First-principles data

| compound | space group | functional | bulk modulus [GPa] | experimental value |
|---|---|---|---|---|
| AlBO3 | Cc | r²SCAN | 52 | AlBO3 (R-3c): bulk modulus = 207.2 GPa (synchrotron powder XRD in a diamond anvil cell at room temperature) |
| FeVO4 | Cc | r²SCAN | 116 | FeVO4 (P2/c): bulk modulus = 174 GPa (high-pressure powder XRD) |
| orthorhombic UCu4Si2 | Pnnm, No. 58 | r²SCAN | 125 | - |
| hexagonal Ta16C8SbAs7 | P-6m2, No. 187 | r²SCAN | 227 | - |
| orthorhombic BaBiO(BO3) | Pna2_1, No. 33 | r²SCAN | 53 | - |
| monoclinic Cu2SiS3 | - | r²SCAN | 89 | - |
| Y2ReAl3 | P63/mmc | r²SCAN | 107 | - |
| tetragonal Pr2PdBi4 | P-4m2, No. 115 | r2SCAN+rVV10 | 64 | - |
| orthorhombic YIrZn2 | Cmcm, No. 63 | r²SCAN | 98 | - |
| tetragonal NdHfIr | P4/nmm, No. 129 | r²SCAN | 107 | - |
| Pd3Te8 | R-3 | r²SCAN | 65 | - |
| triclinic Fe17O18 | P-1, No. 2 | r2SCAN+U | 166 | - |